With DFT (PBE), we obtain for Hf3Si3N8 in R3, No. 146 an average volume per atom of 11.9 A^3/atom. With EAM (force field), we obtain for CsCl-type MgPd in Pm-3m, No. 221 an average volume per atom of 17.9 A^3/atom. As measured, MgPd (Pm-3m) has a volume of 15.19 Å³/atom (diffraction). With CHGNet 0.3.0 (machine-learned potential), we obtain for PtCoB2 in I-4m2, No. 119 (+1.5% biaxial strain in the (001) plane) an average volume per atom of 9.5 A^3/atom. With MACE-MPA-0 (machine-learned potential), we obtain for Ni4GeSi3 in R3 (-1.5% biaxial strain in the (0001) plane) an average volume per atom of 11.5 A^3/atom. With TPSS, we obtain for ordered Hf0.5Ti0.5O2 in I41md, No. 109 (+0.75% biaxial strain in the (001) plane) an average volume per atom of 11.7 A^3/atom. Calculations on HfN in P63/mmc with DFT (PBEsol) yield an average volume per atom of 11.8 A^3/atom. When HfN (Fm-3m) is measured, the volume is 11.53 Å³/atom (diffraction). Calculations on wurtzite InAs in P63mc (+1% biaxial strain in the (0001) plane) with GFN1-xTB (tight binding) yield an average volume per atom of 28.4 A^3/atom. As measured, unstrained InAs (F-43m) has a volume of 27.79 Å³/atom (diffraction). With DFT (PBEsol), we obtain for hexagonal-diamond Ge in P63/mmc an average volume per atom of 22.8 A^3/atom. Measurements on Ge (Fd-3m) find a volume of 22.63 Å³/atom (298 K, diffraction). With r2SCAN meta-GGA, we obtain for WTa in Cmmm, No. 65 an average volume per atom of 16.7 A^3/atom. With PBE+D3(BJ), we obtain for antifluorite Mg2Pb an average volume per atom of 26.0 A^3/atom. When it is measured, the volume is 26.62 Å³/atom (diffraction). Calculations on Hf2WMoSi8 in Cmm2, No. 35 with PET-OMAD-S (machine-learned potential) yield an average volume per atom of 14.6 A^3/atom. Calculations on LiTlTaP3 in Ama2 with PET-MAD-S 1.6 (machine-learned potential) yield an average volume per atom of 21.3 A^3/atom. Calculations on In in Im-3m, No. 229 with DFT (PBEsol) yield an average volume per atom of 25.5 A^3/atom. As measured, In (I4/mmm) has a volume of 25.49 Å³/atom (diffraction). Calculations on Mg4CdZnAs4 in Pm, No. 6 (-0.5% biaxial strain in the (100) plane) with DFT (PBEsol) yield an average volume per atom of 20.5 A^3/atom. With PET-OMat-S (machine-learned potential), we obtain for NbSi5C6 in P3m1, No. 156 (-1.6% biaxial strain in the (0001) plane) an average volume per atom of 10.8 A^3/atom. With DFT (PBEsol), we obtain for LiCuCl2 in P4/mmm an average volume per atom of 15.9 A^3/atom.